| formula | space group | system | theory | remark | result | expt. |
|---|---|---|---|---|---|---|
| MoTe2 | - | sheet | GGA-PBE | without LO-TO splitting | highest phonon wavenumber at q = 0 (without LO–TO splitting) 285 1/cm | - |
| HfSn₂S₅Se | - | 2D sheet, biaxial in-plane strain ε = +2.4% | PBE0@PBE | - | calculated minimum direct band gap 2.464 eV | - |
| In₃GaSe₃S | P3m1, No. 156 | 2 GPa | PBE+D3(BJ) | - | minimum optical phonon frequency ω_min at the Γ point (imaginary modes negative) 24.92 1/cm | - |
| marcasite-type ruthenium diantimonide | Pnnm, No. 58 | (100) biaxial strain, ε = -0.75% | GGA-PBEsol | - | a-axis length 5.989 Å; b lattice parameter 6.610 Å; cell length c 3.152 Å; density ρ 9.172 g cm⁻³; nearest-neighbor distance averaged over all atoms 2.605 Å; distance from ruthenium to the closest atom in its first coordination shell 2.605 Å | RuSb2 (Pnnm): a = 5.951, b = 6.674, c = 3.179 Å (diffraction, on the paper's own axes); unstrained RuSb2 (loellingite, Pnnm): density = 9.063 g/cm³ (298 K) |
| InGaS₂ | P6₃mc, No. 186 | - | PBE+D3(BJ) | doubtful | direction-averaged optical dielectric constant 6.831; orientationally averaged refractive index in the long-wavelength limit 2.614 | - |
| Pt8GeSi7 | Pm | - | DFT-LDA | doubtful: it includes the strain energy of another functional's geometry | ΔH_f -0.68 eV/atom | - |
| Sc2CoZrO6 | Fm-3m | - | MACE-MPA-0 (machine-learned potential) | - | minimum optical phonon frequency ω_min at the Γ point (imaginary modes negative) -341.2 1/cm | - |
| Zn2PBr | R3m | on the lattice of Zn2AsBr | HSEsol | - | calculated minimum direct band gap 0.750 eV | - |
| CaGa₂Si₂ | P4mm, No. 99 | - | GGA-PBEsol | - | ΔH_f -0.08 eV/atom | - |
| WVS₄ | P-3m1, No. 164 | (0001) biaxial strain, ε = -1% | PBE+D3(BJ) | - | total magnetic moment per atom 0.12 μB per atom | - |
| Al₆N₅P | P3m1, No. 156 | (0001) biaxial strain, ε = -2% | PET-MAD-S 1.6 (machine-learned potential) | - | energy difference ΔE with respect to the unstrained lattice 9.689 meV atom⁻¹; average in-plane stress (tensile positive) -6.813 GPa | - |
| CaSrTi₂O₆ | Amm2, No. 38 | (001) biaxial strain, ε_∥ = -3%, ε_⊥ = 0 | GGA-PBE | - | m_h* (harmonic average over directions) 1.191 m_e | - |
| SiO2 | I-4 | - | HSE06@PBE | - | calculated bandgap energy 7.44 eV | SiO2 (phase not stated): band gap = 8.8 eV (approximate value) |
| NiBr₂ (nickelous bromide) | - | 2D sheet, +1% in-plane uniaxial strain perpendicular to the shortest lattice vector | GGA-PBEsol | - | nearest-neighbor distance averaged over all atoms 2.498 Å; separation of the outermost nuclei along the surface normal 2.754 Å; distance from nickel to the closest atom in its first coordination shell 2.498 Å; maximum first-shell bond length around nickel 2.509 Å; resulting in-plane strain in the transverse direction -0.276 % | - |
| Sb₂Te₃ (diantimony tritelluride) | R-3m, No. 166 | (0001) biaxial strain, ε = -3% | MACE-MPA-0+D3(BJ) (machine-learned potential) | - | minimum optical phonon frequency ω_min at the Γ point (imaginary modes negative) 54.96 1/cm | - |
| LaNbO₄ (lanthanum orthoniobate) | P-4m2, No. 115 | - | HSE06@PBE | - | calculated bandgap energy 3.39 eV | LaNbO4 (monoclinic fergusonite, C2/c): band gap = 4.35 eV (powder, UV-vis diffuse reflectance) |
| CdZnSeTe | R3m, No. 160 | (10-10) biaxial strain, ε = -2.4% | DFT-LDA | - | volume per atom 26.4 A^3/atom | - |
| Co₂NiSi₆ | I4/mmm, No. 139 | (001) biaxial strain, ε_∥ = +2%, ε_⊥ = 0 | GGA-PBE | - | calculated bandgap energy 0.00 eV | - |
| In₃Ag₅O₄ | Pm, No. 6 | - | GGA-PBE | - | volume per atom 18.6 A^3/atom | - |
| cubic perovskite monostrontium ruthenate | - | - | GGA-PBEsol | doubtful | total magnetic moment per atom 0.31 μB per atom | SrRuO3 (orthorhombic perovskite, Pnma): saturation moment per atom = 0.28 μB |
| stannite copper iron tin sulphide | - | +1.5% [110] uniaxial strain | GGA-PBE | - | volume per atom 20.3 A^3/atom | unstrained Cu2FeSnS4 (I-42m): volume = 19.91 Å³/atom (diffraction) |
| Sr₂MnFeO₆ | P4/mmm, No. 123 | (100) biaxial strain, ε = +1.6% | PW91 | - | calculated bandgap energy 0.00 eV | - |
| Mg₃F₂Br₄ | I4/mmm, No. 139 | (001) biaxial strain, ε = +2.4% | GGA-PBEsol | - | average electron effective mass 0.37 m_e | - |
| MoSSe | - | 2D sheet, biaxial in-plane strain ε = +3% | SCAN | - | conduction band minimum below the vacuum level 4.63 eV | - |
| thortveitite-type magnesium diarsenate | C2/m, No. 12 | - | HSE06@PBE | - | calculated bandgap energy 4.93 eV | - |
| ZnVF₅ | C2/c, No. 15 | - | PBE+U | - | total magnetic moment per atom 0.29 μB per atom | - |
| V₂Se₂Te | R3m, No. 160 | - | rev-vdW-DF2 | - | DOS near E_F (about ±0.2 eV) 1.234 states/eV per atom; DOS spin polarization near E_F 81.93 %; maximum site-projected spin moment 2.008 μB | - |
| Hf₃TiO₈ | P-4m2, No. 115 | - | SevenNet-l3i5 (machine-learned potential) | - | volume per atom 11.0 A^3/atom | - |
| Bi₂RuScO₆ | R3, No. 146 | in the Bi₂RuFeO₆ lattice | GGA-PBEsol | - | nearest-neighbor distance averaged over all atoms 2.074 Å; mean bond length between the Sc site and its 6 nearest neighbours 2.060 Å | - |
| Mo₆CuPt | Pm-3, No. 200 | - | GGA-PBE | - | DOS near E_F (about ±0.2 eV) 0.840 states/eV per atom | - |
| HfMoC | Pnma, No. 62 | - | MACE-MPA-0 (machine-learned potential) | - | G_H 48.96 GPa; modulus of elasticity (Hill average) 135.0 GPa | - |
| Cs₂SiF₆ (cesium silicofluoride) | Fm-3m, No. 225 | - | r2SCAN meta-GGA | - | total (electronic + ionic) dielectric constant 4.9 | - |